crystal	space group	case	observed	method	remark	highest zone-center phonon [cm⁻¹]
trigonal BaLuO6I	P312	+2% biaxial strain in the (0001) plane	-	PBEsol	without LO-TO splitting	656
cubic double perovskite strontium aluminum tantalate	-	-	-	PBEsol	without LO-TO splitting	858
orthorhombic lanthanum cobaltate	Imma	-	LaCoO3 (R-3c): highest zone-centre phonon = 677 cm⁻¹ (Raman)	PET-OMat-S (machine-learned potential)	without LO-TO splitting	516
rhombohedral bismuth sulphide	R-3c	+1.6% uniaxial strain along [0001], other dimensions held	-	HSE06	without LO-TO splitting	297
TiSnS4	I-4	-	-	PET-OMat-S (machine-learned potential)	without LO-TO splitting	402
orthorhombic HfZr2MoN4	Pmmm	-	-	PBEsol	without LO-TO splitting	547
monoclinic Mo2GaC	C2/m	-	-	r2SCAN	without LO-TO splitting	605
tetragonal NaInBr4	I-4	-	-	PET-OMat-S+D3(BJ) (machine-learned potential)	without LO-TO splitting	225
La2NiTe	R-3m	on the lattice of La2PtTe	-	HSE03	without LO-TO splitting	133
NiAlGe	F-43m	-	-	HSE06	without LO-TO splitting	291
Zr2InN MAX phase	-	+2% biaxial strain in the (11-20) plane, other dimensions held	-	PET-OMAD-S (machine-learned potential)	without LO-TO splitting	511
hexagonal MoVTe4	P-6m2	-	-	r2SCAN+rVV10	without LO-TO splitting	305
rhombohedral In6NP4As	R3	+2% biaxial strain in the (0001) plane	-	GFN1-xTB (tight binding)	without LO-TO splitting	372
elpasolite Cs2KAlF6	-	-	-	PET-OMAD-S (machine-learned potential)	without LO-TO splitting	546
In2O3	Pbcn	-3% biaxial strain in the (010) plane	unstrained In2O3 (cubic bixbyite, Ia-3): highest zone-centre phonon = 636.2 cm⁻¹ (single crystal, 10 K, Raman spectroscopy)	HSE06	without LO-TO splitting	661
Si4C3Ge	Pmm2	-	-	r2SCAN	without LO-TO splitting	796